Computed values

2H-SiGe, -2% uniaxial strain parallel to [1-100] by GFN1-xTB (tight binding) → calculated direct band gap 1.092 eV
rhombohedral B2NP (R3m), +1% equibiaxial strain in (0001) by GFN1-xTB (tight binding) → calculated direct band gap 1.135 eV
orthorhombic GeSi2O6 (C222) by GGA-PBEsol → calculated direct band gap 4.708 eV
hexagonal tungsten disulfide (P6_3/mmc), +2.4% uniaxial strain parallel to [11-20] by rSCAN → calculated direct band gap 1.785 eV; vs experiment: unstrained WS2 (P63/mmc): smallest direct gap 2.0 eV (300 K, A exciton transition energy, exciton binding not added)
hexagonal CsInO2 (P6_3/mmc), external pressure of 8 GPa by HSE06@PBE → calculated direct band gap 3.991 eV
Mg8S5Se3 (P3m1) by HSE03 → calculated direct band gap 3.472 eV
baddeleyite-type NbNO (P21/c), +1.5% biaxial strain in the (001) plane by HSE06@PBE → calculated direct band gap 3.101 eV; vs experiment: NbNO (P21/c): band gap 2.1 eV (film)
orthorhombic sodium oxide (Pnma), +1% uniaxial strain parallel to [100] by r²SCAN → calculated direct band gap 2.676 eV
WMoTe4 (P-6m2) by GW (G0W0 from PBE) → calculated direct band gap 1.262 eV
zinc-blende ZnO, -4.5% equibiaxial strain in (110) by GW (G0W0 from PBE) → calculated direct band gap 1.684 eV; vs experiment: unstrained ZnO (zinc blende, F-43m): band gap 3.27 eV
cubic SnGeO4 (F-43m), lattice parameters set to TiGeO4 values by PBE0 → calculated direct band gap 5.178 eV
ScGaN2 (P-4m2), +4.5% uniaxial strain along [100], other dimensions held by LDA → calculated direct band gap 2.553 eV